Calculated properties

| formula | symmetry | system | theory | remark | result | experiment |
|---|---|---|---|---|---|---|
| Ba<sub>2</sub>GaSe<sub>4</sub> | P2<sub>1</sub>/c, #14 | on the r2SCAN+rVV10 structure | r2SCANh | - | calculated band gap 1.89 eV | band gap 1.63 eV (UV/vis/NIR diffuse reflectance) |
| B33 ZrNi | Cmcm | - | revTPSS | - | formation energy -0.44 eV per atom | formation enthalpy -101 kJ/mol, or -0.523 eV per atom (give or take 0.016, by direct synthesis calorimetry) |
| FePS3 | C2/m | - | vdW-DF2 | - | spin moment of Fe 3.31 μB | ordered moment 4.52 μB (monoclinic layered, single crystal, for Fe, 2 K, single-crystal neutron diffraction) |
| BeTe | F-43m, #216 | - | revPBE | - | bulk modulus 53 GPa | bulk modulus 66.8 GPa |
| Heusler Ru<sub>2</sub>TiSn | Fm-3m, #225 | - | HSEsol | - | calculated least direct gap 0.70 eV | - |
| CsB<sub>3</sub>O<sub>5</sub> | P2<sub>1</sub>2<sub>1</sub>2<sub>1</sub>, #19 | - | r2SCAN+D3 | - | volume 13.3 Å³ per atom | volume 13.49 Å³/atom (diffraction) |
| huntite-type GdFe<sub>3</sub>(BO<sub>3</sub>)<sub>4</sub> | - | - | optB88-vdW | - | volume 10.2 Å³ per atom | volume 9.87 Å³/atom (297 K, diffraction) |
| rocksalt EuO | - | - | vdW-DF-cx | - | longitudinal speed of sound 4.75 km/s; transverse speed of sound 2.79 km/s; Debye temperature 366 K | Debye temperature 353 K |
| tetragonal LaC2 | I4/mmm | - | r²SCAN | - | lattice constant a 3.952 Å; lattice constant c 6.575 Å | a = 3.93, c = 6.57 Å (CaC2 type) |
| filled skutterudite Ru₄PrP₁₂ | - | - | B3LYP | 4f moments left out | magnetic moment 0.03 μB per atom | - |
| Tl2TeBr6 | P4/mnc | on the r2SCAN+rVV10 structure | r2SCANh | - | calculated band gap 2.69 eV | optical gap 2.06 eV (optical) |
| InF<sub>3</sub> | R-3c, #167 | on the r2SCAN structure | CAM-B3LYP | - | calculated band gap 9.60 eV | band gap 8.2 eV |
| MoOCl<sub>2</sub> | C2/m, #12 | - | HSEsol | - | lattice constant a 13.851 Å; lattice constant b 3.734 Å; lattice constant c 6.468 Å; cell angle β 104.97 degrees | a = 12.721, b = 3.755, c = 6.524 Å (monoclinic NbOCl2-type layered, on the paper's own axes) |
| corundum-type Ti<sub>2</sub>O<sub>3</sub> | R-3c, #167 | - | HSEsol | - | calculated band gap 1.41 eV | band gap 0.2 eV (corundum, 298 K) |
| rhombohedral Bi<sub>2</sub>Te<sub>3</sub> | R-3m, #166 | - | revPBE+D3 | without LO-TO splitting | highest zone-center phonon 145 cm⁻¹ | highest zone-centre phonon 134 cm⁻¹ (single crystal, 298 K, A1g Raman mode, bulk, Raman spectroscopy) |
| perovskite KCoF<sub>3</sub> | Pm-3m, #221 | - | PBE+D3 | - | highest phonon at Γ with LO-TO splitting 479 cm⁻¹ | - |
| GdRh<sub>2</sub>Si<sub>2</sub> | I4/mmm, #139 | - | AM05 | - | spin moment of Gd 6.99 μB | - |
| CsCl-type CsI | Pm-3m, #221 | - | RPBE | - | volume 57.7 Å³ per atom | volume 47.62 Å³/atom (diffraction) |
| Hg3AsS4Cl | P63mc | - | rVV10 | - | calculated band gap 1.14 eV | band gap 2.41 eV (optical absorption) |
| wurtzite BeO | P63mc | - | BLYP | - | bulk modulus 204 GPa | bulk modulus 220 GPa |
| M'-type YTaO<sub>4</sub> | - | on the r2SCAN structure | PBE0 | - | calculated least direct gap 6.89 eV | YTaO4 (C2/c): band gap 5.0 eV (transmittance) |
| beta-FeB | - | - | revPBE | - | volume 8.1 Å³ per atom | volume 8.23 Å³/atom (300 K, diffraction) |
| CsSbS<sub>2</sub> | P2<sub>1</sub>/c, #14 | - | r2SCAN+rVV10 | - | calculated band gap 2.15 eV | - |
| α-CaF<sub>2</sub> | - | - | LAK | - | TO phonon at Γ 275 cm⁻¹ | zone-centre TO phonon 270 cm⁻¹ |